First-principles data

Ti₄Ru (space group I4/m, no. 87), in the Zr₄Ru lattice by PET-MAD-S 1.6 (machine-learned potential) (remark: without LO-TO splitting) => maximum zone-center phonon frequency (no LO-TO splitting) 213 cm-1
lithium hexafluoroarsenate(V) (LiAsF₆) (space group Fm3̄m, no. 225) by r2SCAN (remark: without LO-TO splitting) => maximum zone-center phonon frequency (no LO-TO splitting) 704 cm-1 [experimental value: LiAsF6 (R-3): highest zone-centre phonon 712 cm⁻¹ (powder, infrared absorption)]